Computed values

At the HSE level, SiHS (space group R-3) shows a computed electronic band gap of 4.05 eV.
According to GGA-PBEsol, cubic Zr3AlO (space group Pm-3m, no. 221) has a mass per unit volume of 6.17 g/cc and a DOS at the Fermi level of 1.36 per eV per atom.
At the GGA-PBE level, tetragonal CaSm2S2F4 (space group I4/mmm, no. 139) (remark: 4f moments left out) shows a magnetic moment per atom of 0.00 μ_B/atom.
At the r²SCAN level, tetragonal CeFeSi (space group I41md, no. 109) shows a maximum on-site magnetic moment of 2.55 Bohr magnetons, a saturation magnetic polarisation Js of 0.29 T and an absolute spin polarisation at the Fermi level of 58 %.
According to r²SCAN, orthorhombic TlMnO3 (space group Pnma, no. 62) has a maximum on-site magnetic moment of 3.34 Bohr magnetons, a saturation magnetic polarisation Js of 0.81 T, an absolute spin polarisation at the Fermi level of 71 % and an energy of the lowest non-ferromagnetic order relative to the ferromagnetic state of 20.6 meV per magnetic atom.
At the r2SCAN+rVV10 level, Gd2SnBr2 (space group P-3m1) shows a maximum on-site magnetic moment of 7.08 Bohr magnetons, a saturation magnetic polarisation Js of 0.00 T, an absolute spin polarisation at the Fermi level of 0.0 % and an energy of the lowest non-ferromagnetic order relative to the ferromagnetic state of -17 meV per magnetic atom.
Experiment gives ZnWO4 (P2/c) a volume of 11.03 Å³/atom (diffraction). At the GGA-PBE level, orthorhombic zinc tungstate (ZnWO4) (space group Cmcm, no. 63) shows an average volume per atom of 14.0 A^3/atom.
When NaOCN (R3m) is measured, the volume is 13.93 Å³/atom (diffraction). According to r²SCAN, rhombohedral sodium cyanate (NaOCN) (space group R3m, no. 160) has an average volume per atom of 13.8 A^3/atom.
According to r²SCAN, cubic NaPaO3 (space group Im-3, no. 204) has a mass per unit volume of 6.77 g/cc, a ΔE vs. competing phases of 16 meV per atom and a cohesive energy per atom of 6.49 eV/atom.
According to r²SCAN, cubic KZnSb (space group P213, no. 198) has a mass per unit volume of 3.95 g/cc, a ΔE vs. competing phases of 107 meV per atom and a cohesive energy per atom of 2.04 eV/atom.
According to r²SCAN, cubic Zr3Tl (space group Pm-3m, no. 221) has a formation energy of -0.15 eV/atom.
At the r2SCAN+rVV10 level, hexagonal CsAlSiO4 (space group P63, no. 173) shows a modulus of elasticity in shear of 47 GPa and a modulus of elasticity in tension of 115 GPa.
As measured, KZrF5 (P-1) has a volume of 13.64 Å³/atom (293 K, diffraction). At the r²SCAN level, KZrF5 (space group I-4m2) shows an average volume per atom of 21.1 A^3/atom.
At the GGA-PBE level, orthorhombic Ta3Nb4B5C3 (space group Imm2, no. 44) shows a formation energy of -0.71 eV/atom.
According to r²SCAN, rhombohedral Ca2Ni3S2 (space group R-3m, no. 166) has a formation energy of -0.92 eV/atom.
According to r2SCAN+rVV10, tetragonal LaNd3Ge2S2 (space group I4/mmm, no. 139) has a mass per unit volume of 6.15 g/cc and a DOS at the Fermi level of 0.194 per eV per atom.
At the GGA-PBE level, cubic VMnCo2 (space group Fm-3m, no. 225) shows an average volume per atom of 11.9 A^3/atom.
According to r²SCAN, orthorhombic Ho3Mg3Pd3H (space group Amm2, no. 38) has an average volume per atom of 19.2 A^3/atom.
According to r²SCAN, tetragonal ZrTiGa (space group P4/nmm, no. 129) has a maximum on-site magnetic moment of 0.72 Bohr magnetons, a saturation magnetic polarisation Js of 0.18 T, an absolute spin polarisation at the Fermi level of 13 % and an energy of the lowest non-ferromagnetic order relative to the ferromagnetic state of 3 meV per magnetic atom.
According to r2SCAN+rVV10, hexagonal SrYb2I6 (space group P-62m, no. 189) has a magnetic moment per atom of 0.00 μ_B/atom.
According to r²SCAN, NaTlF4 (space group P3) has a formation energy of -2.37 eV/atom.
At the HSE level, hexagonal TlVCl3 (space group P63/mmc, no. 194) shows a computed electronic band gap of 3.43 eV.
According to an optimally tuned hybrid, wurtzite-derived beryllium silicon nitride has a computed electronic band gap of 7.36 eV.
According to r2SCAN+rVV10, tetragonal NaAl3Sb2Se2 (space group P-4m2, no. 115) has a mass per unit volume of 3.73 g/cc, a ΔE vs. competing phases of 79 meV per atom and a cohesive energy per atom of 3.57 eV/atom.
According to r²SCAN, monoclinic Na5LuO4 (space group C2, no. 5) has an average volume per atom of 15.3 A^3/atom.
When PbSe (Fm-3m) is measured, the volume is 28.45 Å³/atom (120 K, diffraction). At the r2SCAN+rVV10 level, rock-salt lead selenide shows an average volume per atom of 29.0 A^3/atom.
At the GGA-PBE level, tetragonal Ta5OsSi2 (space group I4/mcm, no. 140) shows an average volume per atom of 16.5 A^3/atom.
At the r²SCAN level, tetragonal GdAgAu (space group I4mm, no. 107) shows a maximum on-site magnetic moment of 7.11 Bohr magnetons, a saturation magnetic polarisation Js of 0.00 T, an absolute spin polarisation at the Fermi level of 0.0 % and an energy of the lowest non-ferromagnetic order relative to the ferromagnetic state of -13 meV per magnetic atom.
According to r²SCAN, Ba2Mn2GeAs3 (space group Pm) has a magnetic moment per atom of 0.00 μ_B/atom.
According to GGA-PBE, U2Al3C4 (space group P63/mmc) has an average volume per atom of 13.0 A^3/atom.
At the r²SCAN level, monoclinic La2Ti2Ge2O11 (space group Cm, no. 8) shows a magnetic moment per atom of 0.00 μ_B/atom.
According to r2SCAN+D4, monoclinic lutetium hydroxide (Lu(OH)3) (space group Cc, no. 9) has a magnetic moment per atom of 0.00 μ_B/atom.